Simulation summary

PBEsol gives As3 Li1 O8 (space group C2/m, no. 12) (biaxial ε<sub>∥</sub> = +3%, (001) plane) a calculated lowest direct band-gap energy E<sub>dir</sub> of 1.119 eV.

GW (G0W0@r²SCAN) gives I2 La2 Pb1 (space group R-3m, no. 166) (biaxial ε<sub>∥</sub> = -1%, (001) plane) a calculated lowest direct band-gap energy E<sub>dir</sub> of 0.790 eV and a median energy of optical transitions of 2.133 eV.

HSEsol gives FeBiTe (space group P21/c) a calculated lowest direct band-gap energy E<sub>dir</sub> of 0.939 eV.

HSE12 predicts that Ca1 O10 Sr1 Ti4 (space group P1, no. 1) (biaxial ε<sub>∥</sub> = -3%, (100) plane) has a calculated lowest direct band-gap energy E<sub>dir</sub> of 5.155 eV.

LDA predicts that Ga3 S1 Se2 (space group P3m1, no. 156) has a calculated lowest direct band-gap energy E<sub>dir</sub> of 0.830 eV.

HSE06 gives Ag1 Al1 Pb1 Te4 (space group I-4, no. 82) (remark: doubtful) a calculated lowest direct band-gap energy E<sub>dir</sub> of 0.739 eV.

r²SCAN gives Li1 Mo1 O4 Rb1 (space group P31c, no. 159) ((0001) in-plane biaxial strain of +1%, no out-of-plane cell relaxation) a calculated lowest direct band-gap energy E<sub>dir</sub> of 4.983 eV.

PBEsol predicts that PbCdSTe (space group R3m) (+3% biaxial strain in the (0001) plane, other dimensions held) (remark: doubtful: the gap is so narrow that the bands may be crossed or inverted) has a calculated lowest direct band-gap energy E<sub>dir</sub> of 0.492 eV.

HSEsol gives C6H16ClIN2Zn (space group C2/c) (at 1 GPa) a calculated lowest direct band-gap energy E<sub>dir</sub> of 5.903 eV.

HSE06 gives As4 Be1 Mg1 Pb1 Sn1 (space group C2, no. 5) a calculated lowest direct band-gap energy E<sub>dir</sub> of 0.706 eV.

HSE06 predicts that B5 Ga1 N4 P2 (space group P-6m2, no. 187) has a calculated lowest direct band-gap energy E<sub>dir</sub> of 1.555 eV.

HSE06 gives F6 Hg1 Mo1 (space group R-3m, no. 166) a calculated lowest direct band-gap energy E<sub>dir</sub> of 0.770 eV.

DD-r²SCANH gives Cs1 Na3 S2 (space group P-4m2, no. 115) a calculated lowest direct band-gap energy E<sub>dir</sub> of 4.144 eV.

HSE06+D3(BJ) predicts that S4 Se2 Ti1 Zr2 (space group Cm, no. 8) has a calculated lowest direct band-gap energy E<sub>dir</sub> of 1.256 eV.

B3LYP predicts that Ca1 Sn2 Te3 (space group P-3m1, no. 164) has a calculated lowest direct band-gap energy E<sub>dir</sub> of 1.600 eV and a median energy of optical transitions of 3.587 eV.

M11 gives Mg1 O4 Sr1 (space group C2/m, no. 12) (P = 12 GPa) a calculated lowest direct band-gap energy E<sub>dir</sub> of 10.62 eV.

HSE06+D3 gives C9H8BrNO2 (space group P-1) (at 8 GPa) a calculated lowest direct band-gap energy E<sub>dir</sub> of 2.217 eV and a hole conductivity effective mass (directional harmonic mean) of 0.748 m_e.

B3PW91 predicts that Hf2 Se6 Sn1 (space group C2/m, no. 12) ([010], [100] shear strain component = +3.6%) has a calculated lowest direct band-gap energy E<sub>dir</sub> of 1.734 eV.

HISS predicts that pyrolusite (MnO<sub>2</sub>) (biaxial ε<sub>∥</sub> = -0.75%, (001) plane) has a calculated lowest direct band-gap energy E<sub>dir</sub> of 2.627 eV and a maximum local spin moment of 2.565 μ_B. In experiments on unstrained MnO2 (rutile, P42/mnm), the ordered moment is 2.34 μB (for Mn, neutron scattering). In experiments on unstrained MnO2 (β, P42/mnm), the band gap is 0.26 eV.

HSE06 gives calcium ferrite-type CaAl<sub>2</sub>O<sub>4</sub> (space group Pnma, no. 62) (biaxial ε<sub>∥</sub> = -3%, (001) plane) a calculated lowest direct band-gap energy E<sub>dir</sub> of 6.532 eV.

DD-RSH-CAM gives Br5 Cl1 K2 Zr1 (space group I4mm, no. 107) a calculated lowest direct band-gap energy E<sub>dir</sub> of 5.389 eV.

DD-r²SCANH predicts that Al1 P1 Rb1 (space group C2/m, no. 12) (uniaxially strained by -1.6% along [010]) has a calculated lowest direct band-gap energy E<sub>dir</sub> of 2.037 eV.

PBEsol gives chalcopyrite ZnSnP2 (space group I-42d) (+1% biaxial strain in the (110) plane) a calculated lowest direct band-gap energy E<sub>dir</sub> of 0.662 eV. Experimentally, unstrained ZnSnP2 (chalcopyrite, I-42d) has a band gap of 1.45 eV.

QSGW gives F6 Hg1 Rb2 Zn1 (space group Fm-3m, no. 225) a calculated lowest direct band-gap energy E<sub>dir</sub> of 6.665 eV.